## Ba3ScInN4 (P21/m)
DFT (r2SCAN) results
maximum magnetic moment on an individual atom: 0.26 Bohr magnetons
saturation magnetic polarisation J_s: 0.00 T
absolute value of the spin polarization at E_F: 0.00 %
FM stabilisation energy against the most favourable competing order: -50 meV per magnetic atom

## Al2TiS4 (Pmmn)
r²SCAN+rVV10 results
remark: the magnetic order is undecided
maximum magnetic moment on an individual atom: 0.71 Bohr magnetons
saturation magnetic polarisation J_s: 0.00 T
absolute value of the spin polarization at E_F: 0.00 %
FM stabilisation energy against the most favourable competing order: -4 meV per magnetic atom

## Se6TaV2Zr (P21)
r²SCAN+rVV10 results
maximum magnetic moment on an individual atom: 2.21 Bohr magnetons
saturation magnetic polarisation J_s: 0.00 T
absolute value of the spin polarization at E_F: 0.00 %
FM stabilisation energy against the most favourable competing order: -42 meV per magnetic atom

## Ge2MnPd (Pmn21)
DFT (r2SCAN) results
maximum magnetic moment on an individual atom: 3.27 Bohr magnetons
saturation magnetic polarisation J_s: 0.54 T
absolute value of the spin polarization at E_F: 29 %
FM stabilisation energy against the most favourable competing order: 11 meV per magnetic atom

## Ni2SiTe4 (R3m)
r²SCAN+rVV10 results
remark: the magnetic order is undecided
maximum magnetic moment on an individual atom: 0.43 Bohr magnetons
saturation magnetic polarisation J_s: 0.02 T
absolute value of the spin polarization at E_F: 3 %
FM stabilisation energy against the most favourable competing order: 2 meV per magnetic atom

## Ca2MnO6Ta (P21/c)
DFT (r2SCAN) results
maximum magnetic moment on an individual atom: 3.23 Bohr magnetons
saturation magnetic polarisation J_s: 0.00 T
FM stabilisation energy against the most favourable competing order: -6.5 meV per magnetic atom

## Co6B (Cmcm)
DFT (r2SCAN) results
maximum magnetic moment on an individual atom: 2.09 Bohr magnetons
saturation magnetic polarisation J_s: 1.60 T
absolute value of the spin polarization at E_F: 61 %
FM stabilisation energy against the most favourable competing order: 44 meV per magnetic atom

## BiMnO4 (I41/amd)
DFT (r2SCAN) results
maximum magnetic moment on an individual atom: 1.43 Bohr magnetons
saturation magnetic polarisation J_s: 0.00 T
FM stabilisation energy against the most favourable competing order: -7 meV per magnetic atom

## Co3Fe8O16Zn (R3m)
r²SCAN+U results
maximum magnetic moment on an individual atom: 4.01 Bohr magnetons
saturation magnetic polarisation J_s: 1.20 T
FM stabilisation energy against the most favourable competing order: -76.7 meV per magnetic atom

## AgF6Sn (P-1)
DFT (r2SCAN) results
maximum magnetic moment on an individual atom: 0.62 Bohr magnetons
saturation magnetic polarisation J_s: 0.00 T
FM stabilisation energy against the most favourable competing order: -2 meV per magnetic atom

## CrF8V (P2)
r²SCAN+U+rVV10 results
maximum magnetic moment on an individual atom: 2.39 Bohr magnetons
saturation magnetic polarisation J_s: 0.00 T
FM stabilisation energy against the most favourable competing order: -6 meV per magnetic atom

## As2NiS4 (C2/m)
r²SCAN+rVV10 results
maximum magnetic moment on an individual atom: 1.36 Bohr magnetons
saturation magnetic polarisation J_s: 0.00 T
FM stabilisation energy against the most favourable competing order: -34 meV per magnetic atom

## CoLa2Sb3 (Ibca)
r²SCAN+rVV10 results
maximum magnetic moment on an individual atom: 1.40 Bohr magnetons
saturation magnetic polarisation J_s: 0.04 T
absolute value of the spin polarization at E_F: 13 %
FM stabilisation energy against the most favourable competing order: -35 meV per magnetic atom

## LaMn3AlN4 (C2/m)
DFT (r2SCAN) results
maximum magnetic moment on an individual atom: 3.44 Bohr magnetons
saturation magnetic polarisation J_s: 0.00 T
absolute value of the spin polarization at E_F: 0.00 %
FM stabilisation energy against the most favourable competing order: -343 meV per magnetic atom

## CoPd3 (P-6m2)
DFT (r2SCAN) results
maximum magnetic moment on an individual atom: 2.28 Bohr magnetons
saturation magnetic polarisation J_s: 0.63 T
absolute value of the spin polarization at E_F: 69 %
FM stabilisation energy against the most favourable competing order: 17 meV per magnetic atom
expt.: CoPd3 (alloy, Fm-3m): ordered moment = 2 μB (for Co, neutron diffuse scattering), saturation moment per atom = 0.85 μB (magnetic induction)

## MgRu (P4/mmm)
DFT (r2SCAN) results
remark: the magnetic order is undecided
maximum magnetic moment on an individual atom: 1.38 Bohr magnetons
saturation magnetic polarisation J_s: 0.00 T
absolute value of the spin polarization at E_F: 0.00 %
FM stabilisation energy against the most favourable competing order: -3 meV per magnetic atom